Simulation summary

At the r2SCAN+D3(BJ) level, C₈H₂Cl₄O₄ [C2/m] (under 6 GPa) shows a calculated smallest direct gap of 3.395 eV.
At the evGW0@r2SCAN level, SiO2 [P6222] shows a calculated smallest direct gap of 9.411 eV. In the lab, SiO2 (P42/mnm) shows an optical gap of 8.75 eV (single crystal, 290 K, optical absorption threshold).
At the hybrid DFT (HSE06) level, Cd₂OSe [P4/nmm] shows a calculated smallest direct gap of 0.949 eV.
According to HSE06+D3, SiNH₆F [R3m] has a calculated smallest direct gap of 6.637 eV and a hole mass (harmonic mean over directions) of 1.483 m_e.
According to DFT (r2SCAN), Sr2CdSeO6 [Fm-3m] (on the lattice of Ba2CdSeO6) has a calculated smallest direct gap of 0.470 eV.
At the hybrid DFT (HSE06) level, Cd₂ZnS₃ [Cc] shows a calculated smallest direct gap of 2.310 eV.
At the HSE06+D3(BJ) level, OsO₂F₄ [P6₁] (ε_biax = +1.5% in the (0001) plane, all other strains zero) shows a calculated smallest direct gap of 3.868 eV.
According to GW (G0W0 from r2SCAN), Cd₄SSe₂Te [Amm2] (under 4 GPa) has a calculated smallest direct gap of 1.220 eV.
According to hybrid DFT (HSE06), AlGeTaO₆ [P4₂nm] ([001] axis strained uniaxially by +3%) has a calculated smallest direct gap of 3.551 eV, an energy relative to the unstrained cell of 11.41 meV/atom and a uniaxial stress, positive in tension of 12.21 GPa.
At the hybrid DFT (HSE06) level, In5AlP6 [Pm] (+0.75% biaxial strain in the (010) plane) shows a calculated smallest direct gap of 1.630 eV, a hole mass (harmonic mean over directions) of 0.227 m_e, an energy relative to the unstrained cell of 1.176 meV/atom and a mean in-plane stress, positive in tension of 1.061 GPa.
According to AM05, rock-salt KH has a calculated smallest direct gap of 3.330 eV.
According to MS1, Ti₂N₂S [Cmc2₁] ([001] axis strained uniaxially by -2%) has a calculated smallest direct gap of 1.689 eV.